{"formula": "Fe₄Ga₁₃", "sg": "C2/m", "xc": "r²SCAN", "bulk modulus [GPa]": 87}
{"formula": "AlB2-type NbB2", "sg": "P6/mmm", "xc": "r²SCAN", "bulk modulus [GPa]": 297}
{"formula": "Mg₂OsY₂", "sg": "I4/mmm", "xc": "r²SCAN+rVV10", "bulk modulus [GPa]": 58}
{"formula": "C₂HfTa", "sg": "R3̄m", "xc": "r²SCAN", "bulk modulus [GPa]": 292}
{"formula": "Mo₃Si₄Y₂", "sg": "P2₁/c", "xc": "LDA", "bulk modulus [GPa]": 176}
{"formula": "H₂Na₃O₆Os", "sg": "P2₁/m", "xc": "r²SCAN", "bulk modulus [GPa]": 43}
{"formula": "CaO₄V₂", "sg": "P2₁/c", "xc": "r²SCAN+U", "bulk modulus [GPa]": 183}
{"formula": "La₃PtSn", "sg": "Pnma", "xc": "r²SCAN", "bulk modulus [GPa]": 50}
{"formula": "Mn6Ga2C", "sg": "Fm-3m", "xc": "r²SCAN", "bulk modulus [GPa]": 104}
{"formula": "AlCSc₂ MAX phase", "case": "no spin", "xc": "r²SCAN", "bulk modulus [GPa]": 92}
{"formula": "Hf₄N₄Zr", "sg": "I4/m", "xc": "r²SCAN", "bulk modulus [GPa]": 238}
{"formula": "GeN₂Zr₃", "sg": "P6₃/mmc", "xc": "r²SCAN", "bulk modulus [GPa]": 193}
{"formula": "NbRu₂Y", "sg": "P4/mmm", "xc": "r²SCAN", "bulk modulus [GPa]": 167}
{"formula": "AuPd₆Zr", "sg": "P4/mmm", "xc": "GGA-PBEsol", "bulk modulus [GPa]": 195}
{"formula": "NaNdPt₄", "sg": "F4̄3m", "xc": "r²SCAN+rVV10", "bulk modulus [GPa]": 164}
{"formula": "O₆RhSc₃", "sg": "Ia3̄", "xc": "r²SCAN", "bulk modulus [GPa]": 191}
{"formula": "Sc2TiO5", "sg": "Cmcm", "xc": "r²SCAN+U", "bulk modulus [GPa]": 176}
{"formula": "BaZnIn", "sg": "Pnma", "xc": "r²SCAN", "bulk modulus [GPa]": 30}
{"formula": "Ni", "experiment": "bulk modulus = 183 GPa (polycrystal, 293 K)", "xc": "GGA-PBEsol", "bulk modulus [GPa]": 231}
{"formula": "Ag₁₆Cd₇O₃₂Si₈Tc", "sg": "P1", "xc": "r²SCAN", "bulk modulus [GPa]": 87}
{"formula": "O₄VZr", "sg": "P2/c", "xc": "r²SCAN", "bulk modulus [GPa]": 236}
{"formula": "Bi₂Sr₂Te₅", "sg": "P3̄m1", "xc": "r²SCAN", "bulk modulus [GPa]": 24}
{"formula": "Ba₈Bi₄O₃", "sg": "I4/mmm", "xc": "r²SCAN+rVV10", "bulk modulus [GPa]": 34}
{"formula": "W5Mo3", "sg": "P4/mmm", "xc": "r²SCAN", "bulk modulus [GPa]": 303}
{"formula": "Al₉Co₂Sr", "sg": "P6/mmm", "xc": "r²SCAN", "bulk modulus [GPa]": 91}
{"formula": "Ca₂Ge", "sg": "Fm3̄m", "xc": "r²SCAN", "bulk modulus [GPa]": 38}
{"formula": "NiTi₃Zn₂", "sg": "P4/mmm", "xc": "r²SCAN+rVV10", "bulk modulus [GPa]": 134}
{"formula": "AsNb₄₈Si₁₅", "sg": "P1", "xc": "r²SCAN", "bulk modulus [GPa]": 189}
{"formula": "Cu2GeSe2S", "sg": "Imm2", "xc": "r²SCAN", "bulk modulus [GPa]": 71}
{"formula": "CaMoO₄", "sg": "I4₁/amd", "experiment": "CaMoO4 (I41/a): bulk modulus = 82 GPa (high-pressure X-ray diffraction)", "xc": "r²SCAN", "bulk modulus [GPa]": 80}
{"formula": "Y4Ni4Ga", "sg": "C2/m", "xc": "r²SCAN", "bulk modulus [GPa]": 89}
{"formula": "AlGd₃O", "sg": "P4/mbm", "xc": "r²SCAN", "bulk modulus [GPa]": 79}